r2SCAN predicts that Fe₃Mo₃Pt₂ [R32, No. 155] (remark: doubtful: it relaxed to a cell whose proportions differ from the given one's by over 8%) has a DOS within ~0.2 eV of E_F of 0.969 states/eV per atom, a spin polarization near E_F of 0.34 % and a largest atomic spin magnetic moment of 2.765 μB.

PBEsol gives ScCu₄ZnAl₂ [P4/mmm, No. 123] (constrained to the TiCu₄ZnAl₂ lattice) a DOS within ~0.2 eV of E_F of 0.372 states/eV per atom.

SCAN+rVV10 gives ordered Hf₀.₅Zr₀.₅Ag₅ [I4/mmm, No. 139] a DOS within ~0.4 eV of E_F of 0.488 states/eV per atom and a mixing energy relative to ZrAg₅ and HfAg₅ in the P4/mmm structure of -0.040 meV/atom.

r2SCAN gives RhPdZnGe [P4mm] a density ρ of 10.19 g cm⁻³, a mean nearest-neighbor separation of 2.600 Å, a unit cell dimension a of 3.113 Å, a cell length c of 5.838 Å and an average nearest-neighbor distance at the 14-coordinate Ge site of 2.810 Å.

PBEsol gives SrO2 [Cmcm] a unit cell dimension a of 5.158 Å, a b-axis lattice constant of 8.150 Å, a cell length c of 4.859 Å, a density ρ of 3.889 g cm⁻³, a mean nearest-neighbor separation of 1.817 Å and a mean Sr–neighbor distance (8 nearest neighbors) of 2.525 Å. In the lab, SrO2 (I4/mmm) shows a density of 4.78 g/cm³.

PBEsol predicts that AgCuGa₂SeSTe₂ [P1, No. 1] has a Hill-averaged shear modulus G_H of 22.74 GPa, an isotropic Young's modulus in the Voigt–Reuss–Hill (VRH) scheme of 60.47 GPa, a maximum phonon frequency at Γ (simulation cell) of 309.0 1/cm, a mixing energy relative to AgCuGa₂Se₂Te₂ and AgCuGa₂S₂Te₂ in the C2 structure of -1.418 meV/atom, a ν_H of 0.330 and a longitudinal acoustic velocity (polycrystalline average) of 3.952 km s⁻¹.

PET-OMAD-S+D3(BJ) (machine-learned potential) predicts that BeCdHgTe₃ [Cm, No. 8] has a lowest zone-center optical phonon frequency (negative if imaginary) of 27.11 1/cm, a mean phonon thermal conductivity κ_ph at a temperature of 300 K of 1.730 W m⁻¹ K⁻¹ and an isotropic average of the lattice thermal conductivity tensor at 300 K in the absence of isotopic disorder of 1.742 W m⁻¹ K⁻¹.

CHGNet 0.3.0 (machine-learned potential) predicts that MgZnPbSnS₄ [P2/m, No. 10] (+2.4% axial strain in the [010] direction) has a lowest zone-center optical phonon frequency (negative if imaginary) of -64.32 1/cm.

LDA predicts that Mg3CuS3Se [Cm] has a cell volume per atom of 21.7 Å³ per atom.

HSE06 predicts that CaCrOSe [Pmn2₁, No. 31] (constrained to the CaCrOS lattice) has a magnetic moment of 0.00 μ_B/atom.

r2SCAN gives ordered Hf₀.₅Ti₁.₅Si [P3̄m1, No. 164] an E_form of -0.62 eV atom⁻¹.

LDA predicts that K₂CaH₃F [Immm, No. 71] (biaxial ε_∥ = -0.5%, (001) plane) has a cell volume per atom of 17.4 Å³ per atom.

PBEsol gives KNa2SbSe3S [Cm] (remark: doubtful) a static dielectric constant ε_0 of 11.5.

HSE12 gives Ga2AlP2As [Imm2] a calculated energy band gap of 2.42 eV.

PBEsol gives Sn2O3 [P21/c] a calculated lowest direct bandgap of 1.444 eV.

PBEsol gives Nb₅Sn [Cmmm, No. 65] an E_form of -0.12 eV atom⁻¹.

LDA predicts that BaSb₂O₆ [C2/m, No. 12] has a cell volume per atom of 15.7 Å³ per atom. Experiment gives BaSb2O6 (P-31m) a volume of 15.59 Å³/atom (294 K, diffraction).

rVV10 gives PtNbSe4 [P2/m] a cell volume per atom of 23.3 Å³ per atom.

PET-OMat-S (machine-learned potential) predicts that LaCoP [I4₁md, No. 109] has an E_form of -1.01 eV atom⁻¹.

r2SCAN predicts that Rb₂K₂Sr₃CaSb₄ [Fmm2, No. 42] has a unit cell dimension a of 11.20 Å, a b-axis lattice constant of 11.21 Å, a cell length c of 16.86 Å, a density ρ of 3.261 g cm⁻³ and a mean nearest-neighbor separation of 3.356 Å.

HSE06 gives HfCrC [P3m1, No. 156] an E_form of -0.17 eV atom⁻¹.

EV93 gives Y2ScAlO6 [R-3] (on the lattice of La2ScAlO6) a calculated lowest direct bandgap of 4.614 eV.

r2SCAN gives CuHg₂InSe₄ [I4̄, No. 82] (biaxial ε_∥ = -0.5%, (001) plane) a cell volume per atom of 26.9 Å³ per atom.

PET-OMAD-S (machine-learned potential) gives ordered GeS₀.₂₅Te₀.₇₅ [R3̄m, No. 166] a Hill-averaged shear modulus G_H of 30.82 GPa, an isotropic Young's modulus in the Voigt–Reuss–Hill (VRH) scheme of 78.03 GPa, a c11 of 94.44 GPa, a c12 of 30.00 GPa, a c13 of 43.93 GPa and a c33 of 75.62 GPa.

PBEsol gives Eu4MgSe2Te3 [R3m] a cell volume per atom of 28.9 Å³ per atom.

r2SCAN gives LuCoH₆ [R3̄m, No. 166] a lowest zone-center optical phonon frequency (negative if imaginary) of 73.16 1/cm, an average ε_∞ of 7.336, a long-wavelength refractive index n_∞ averaged over polarisation directions of 2.709 and a birefringence (n_e − n_o) of 0.136.

PBEsol gives Y₅RuAl₄ [P4/mmm, No. 123] a c33 of 92.72 GPa, a c44 of 63.08 GPa, a ν_H of 0.260, a longitudinal acoustic velocity (polycrystalline average) of 5.223 km s⁻¹, a shear sound speed (polycrystalline) of 2.976 km s⁻¹ and a Debye temperature Θ_D from the average sound velocity of 352.1 K.

GW (G0W0@HSE06) predicts that AgGaTe2 [I-42d] has a calculated energy band gap of 1.42 eV. Experimentally, it has a band gap of 1.15 eV.

r2SCAN gives Th₄N₄Cl₃F [Cm, No. 8] a static dielectric constant ε_0 of 12.0.

MS-PBEl predicts that ScPdAuSn [F4̄3m, No. 216] has a DOS within ~0.2 eV of E_F of 0.394 states/eV per atom and a mean magnitude of the group velocity on the Fermi surface of 6.797 10⁵ m/s.

PET-OMAD-S (machine-learned potential) predicts that VS [P6̄m2, No. 187] has a cell volume per atom of 12.7 Å³ per atom. Experiment gives VS (P63/mmc) a volume of 14.21 Å³/atom (diffraction).

HSE06 gives YMgAl₄ [F4̄3m, No. 216] a lowest zone-center optical phonon frequency (negative if imaginary) of 147.8 1/cm.